Calculated properties

## rhombohedral zinc platinum fluoride (ZnPtF$_{6}$) (R$\bar{3}$, #148), under uniaxial strain of +0.5% in the [11$\bar{2}$0] direction
WC results
volume: 12.3 Å³ per atom
experimental value: unstrained ZnPtF6 (R-3): volume = 12.37 Å³/atom (diffraction)